We ran r2SCAN+rVV10 on In7GaWSe7 (P3m1) and found that its volume per atom is 27.5 Å^3/atom. When 1T-TaS₂ (P = 2 GPa) is calculated with PBE+D3(BJ), the volume per atom is 17.8 Å^3/atom. In experiments on TaS2 (Fmm2) at ambient pressure, the volume is 35.06 Å³/atom (diffraction). We ran PBE on TiZr₂HfS₈ (No. 121) and found that its volume per atom is 20.5 Å^3/atom. When SnMgAs₂ (No. 160) (uniaxially strained by -0.75% along [11-20]) is calculated with PBEsol, the volume per atom is 27.5 Å^3/atom. We ran MACE-MPA-0 (machine-learned potential) on trigonal Se (No. 152) and found that its volume per atom is 32.1 Å^3/atom. Measurements on Se (P3121) find a volume of 26.10 Å³/atom (diffraction). We ran PBEsol on Co₃Hf₃GeSi₂ (No. 174) and found that its volume per atom is 14.2 Å^3/atom. When NiPd₂CoGe₄ (No. 6) (uniaxially strained by -0.75% along [001]) is calculated with SevenNet-0 (machine-learned potential) (remark: doubtful: it relaxed to a cell whose proportions differ from the given one's by over 8%), the volume per atom is 15.0 Å^3/atom. When rock-salt SnSe (uniaxially strained by +1.5% along [001]) is calculated with PET-OMat-S (machine-learned potential), the volume per atom is 28.1 Å^3/atom. In the lab, unstrained SnSe (Fm-3m) shows a volume of 27.27 Å³/atom (diffraction). We ran PET-MAD-S 1.6+D3(BJ) (machine-learned potential) on W3MoS8 (Imm2) and found that its volume per atom is 17.9 Å^3/atom. We ran PET-OMat-S (machine-learned potential) on WMoN2 (Imm2) (+1.2% biaxial strain in the (001) plane) and found that its volume per atom is 10.4 Å^3/atom. When In₄PNSb₂ (No. 25) is calculated with PET-OMat-S (machine-learned potential), the volume per atom is 27.8 Å^3/atom. We ran PBE on ScGaO3 (R3c) and found that its volume per atom is 11.0 Å^3/atom. When CoPt₃GeSi₃ (No. 6) (P = 16 GPa) is calculated with MACE-MPA-0 (machine-learned potential), the volume per atom is 13.8 Å^3/atom. We ran PBE+D3(BJ) on AlAsO4 (P3221) and found that its volume per atom is 13.4 Å^3/atom. Experiment gives AlAsO4 (P3221) a volume of 13.63 Å³/atom (293 K, diffraction). We ran SevenNet-0 (machine-learned potential) on Sc2YAl3O9 (Cmmm) (at 6 GPa) and found that its volume per atom is 9.8 Å^3/atom. We ran r2SCAN on ordered Hg₀.₅Mg₀.₅Se (No. 156) (P3m1 ordering, 38% unlike pairs) and found that its volume per atom is 27.9 Å^3/atom.